Calculated properties

At the DFT-r2SCAN level, Sc3Ga2N5 (R-3m) shows a formation enthalpy of -1.36 eV per atom.
At the DFT (LDA) level, trigonal HfZr2CN2 (P-3m1) shows an electronic density of states near the Fermi level (within about 0.2 eV) of 0.285 states/eV per atom.
According to DFT (LDA), a rutile TiO2(001) slab (P42/mnm) (8.8 Å thin film) has an ionization potential of 6.65 eV. Experimentally, it has an ionisation energy of 7.57 eV (single crystal, (001) face, UPS work function plus XPS valence-band edge).
According to DFT-PBE, the (001) surface of ZnSnO3 (C2/m) (22.6 Å film) has a CBM depth below vacuum of 5.82 eV.
According to DFT-PBEsol, a nickel-on-cobalt substitution in tetragonal CaCo2As2 (I4/mmm) (1/10 substitution) has an electronic density of states near the Fermi level (within about 0.4 eV) of 0.651 states/eV per atom, a spin polarization near the Fermi level of 0.02 %, a total spin magnetic moment of the cell of 6.271 μB and a largest atomic spin magnetic moment of 0.678 μB.
At the r²SCAN+rVV10 level, Nb substituting for W (site 2 of 3) in W3MoS8 (Pmm2) (1 in 6) (remark: doubtful: it includes the strain energy of another functional's geometry) shows a substitution energy E_sub of -0.71 eV.
According to DFT-PBEsol, a γ-CuBr(110) slab (F-43m) (15.8 Å thin film) has an average distance from each atom to its closest neighbor of 2.388 Å, a slab thickness between the outermost nuclei of 14.19 Å and a minimum atomic pair distance r_min of 2.355 Å.
At the DFT-PBEsol level, a rock salt YN(110) slab (Fm-3m) (3.5 Å thin film) shows a calculated direct band gap of 0.897 eV. Experiment gives bulk YN (Fm-3m) a smallest direct gap of 1.45 eV (powder, optical absorption edge).
According to DFT-PBEsol, a neutral lithium interstitial in zinc blende AlN (supercell size: 32 atoms, chemical potential limit: Al-rich) has a formation enthalpy of 2.15 eV.
At the DFT-PBE level, spinel ZnIn2O4 (Fd-3m) shows an atomic volume of 13.3 Å³/atom.
At the HSE06@PBE level, monoclinic Bi2Sb2SeTe5 (C2/m) shows a calculated electronic band gap of 0.41 eV.
At the DFT-PBEsol level, a tetragonal Hf4CN2(100) slab (I-4m2) (6.8 Å thin film) shows an average distance from each atom to its closest neighbor of 2.201 Å, a slab thickness between the outermost nuclei of 4.806 Å and a minimum atomic pair distance r_min of 2.134 Å.
At the vdW-DF-cx level, a monoclinic TiMoSi2(110) slab (P21/m) (9.2 Å thin film) (remark: doubtful: it includes the strain energy of another functional's geometry) shows a γ_surf of 2.37 J m⁻².
At the r²SCAN+D4 level, a two-dimensional structure of trigonal InGaSSe (P3m1) (N = 3 layers) shows a calculated electronic band gap of 1.34 eV.
At the DFT (LDA) level, a tetragonal CoNiAl2(110) slab (P4/mmm) (6.1 Å thin film) (remark: doubtful: it includes the strain energy of another functional's geometry) shows a γ_surf of 2.20 J m⁻².
At the DFT-PBE level, a trigonal AgCuBr2(11-20) slab (P3m1) (6.3 Å thin film) shows an ionization potential of 5.55 eV.